We ran PBEsol on SrCu2N2 in P2/m, No. 10 and found that its lattice constant a is 4.050 Å, its lattice constant b is 3.301 Å, its lattice constant c is 5.379 Å, its density is 5.930 g/cm³, its mean distance to the nearest neighbour is 2.026 Å and its β of the conventional cell is 109.1 °.
When L10 CoPt in P4/mmm, No. 123 is calculated with PBEsol, the lattice constant a is 2.656 Å, the lattice constant c is 3.664 Å, the density is 16.32 g/cm³, the mean distance to the nearest neighbour is 2.623 Å and the shortest distance between two atoms is 2.623 Å. Experimentally, it has a = 2.691, c = 3.684 Å (diffraction). Experimentally, CoPt (phase not stated) has a density of 15.7 g/cm³ (X-ray density).